Simulation summary

At the SCAN level, cubic perovskite lead metastannate [Pm3̄m, cubic] shows a calculated Eg of 2.14 eV. In experiments on PbSnO3 (Fd-3m), the band gap is 2.8 eV (powder, UV-vis diffuse reflectance).

According to SCAN, GeO₈Sn₃ [P312, trigonal] has a calculated Eg of 2.76 eV.

According to PBE, C₄Ge₂Pb₃Si₃ [P3m1, trigonal] (uniaxial strain ε = -2% along [11̄00]) has a calculated Eg of 0.00 eV.

At the PBEsol level, HfO₈Ti₂V [Cmmm, orthorhombic] (uniaxial strain ε = -1.6% along [100]) shows a calculated Eg of 0.00 eV.

According to HSE06@PBE, GaAl2As3 [Cm] (Cm order with 44% unlike pairs) has a calculated Eg of 1.95 eV.

At the HSE06@PBE level, marcasite-type ruthenium ditelluride [Pnnm, orthorhombic] (uniaxial strain ε = +1.2% along [100]) shows a calculated Eg of 0.85 eV. When unstrained RuTe2 (phase not stated) is measured, the band gap is 0.25 eV (thermal gap).

According to PBEsol, MgCuTe2 [P3m1] has a calculated Eg of 0.00 eV.

At the TASK level, Mg3Cd3As4 [P-42m] (on the lattice of Mg3Cd3P4) shows a calculated Eg of 1.41 eV.

According to PBEsol, N₅Nb₄Ta [Amm2, orthorhombic] ((001) in-plane biaxial strain of +0.75%) has a calculated Eg of 0.00 eV.

At the HSE06 level, Sb₂Se₂Te [R3m, rhombohedral] ((0001) in-plane biaxial strain of -1%) (remark: doubtful: the step to a band edge, which was taken from another method's bands, may not hold here) shows a calculated Eg of 0.32 eV.

According to PBE, Co₂MnPd [Pmm2, orthorhombic] (lattice parameters set to MnCo₂Ni values) has a calculated Eg of 0.00 eV.

At the rev-vdW-DF2 level, MoO₆W [P2₁/m, monoclinic] (uniaxial strain ε = -0.8% along [010]) shows a calculated Eg of 1.18 eV.